Experiment gives LuVO4 (I41/amd) a band gap of 3.79 eV (normal-incidence reflectance maximum). At the HSE06 level, zircon LuVO4 shows a calculated band gap of 4.59 eV. At the r²SCAN+D3(BJ)-ATM level, Mg3CdZn4O8 (C2) shows a calculated widest gap in the density of states around E_F of 2.024 eV and a calculated E_gap (HOMO-LUMO) of 2.024 eV. According to PBEsol, the As(S) defect (site 1 of 3) in Mg3HgS4 (Pmn2_1) (1/16 substitution) has a calculated widest gap in the density of states around E_F of 1.337 eV and a calculated E_gap (HOMO-LUMO) of 0.235 eV. According to MACE-MPA-0 (machine-learned potential), the (010) surface of Li5NBr2 (Immm) (9.0 Å film) has a specific surface energy of 0.33 J/m². According to HSE06, a (110)-oriented surface of HfZrTi2N4 (P4mm) (6.6 Å thick) (remark: doubtful: it includes the strain energy of another functional's geometry) has a specific surface energy of 1.33 J/m². According to HSE06, the (110) surface of Ca2LaCu (P4mm) (7.6 Å film) (remark: doubtful: it includes the strain energy of another functional's geometry) has a specific surface energy of 0.57 J/m². At the HSE06 level, a (100)-oriented film of SrTiN2 (≈10 Å thick, Ti → Hf substitution at the outermost Ti sites) shows an electron affinity of 1.29 eV. According to HSE06, a (100)-oriented surface of Fe3Ir (Pmmn) (4.0 Å thick) has a calculated band gap of 0.00 eV. According to CHGNet 0.3.0 (machine-learned potential), a (110)-oriented surface of tetrataenite (NiFe) (5.2 Å thick) has a specific surface energy of 1.50 J/m². According to r²SCAN+rVV10, a 2D sheet of SnMoSe4 (Cm) (4-layer-thick film) has an average nearest-neighbor distance ⟨d_NN⟩ of 2.573 Å, a thickness d from the bottommost to the topmost atom of 21.88 Å and an average layer spacing d_avg of 6.165 Å. At the r²SCAN+D3(BJ) level, a 2D sheet of SiBiTe3 (P-31m) (2-layer-thick film) shows a hole effective mass m_h* harmonically averaged over directions of 0.664 m₀. At the BEEF-vdW level, Ni substituting for Cd in wurtzite CdS (P63mc) (1 in 18) shows a total spin magnetic moment of the cell of 1.999 μB and a maximum spin magnetic moment on a single atom of 1.271 μB.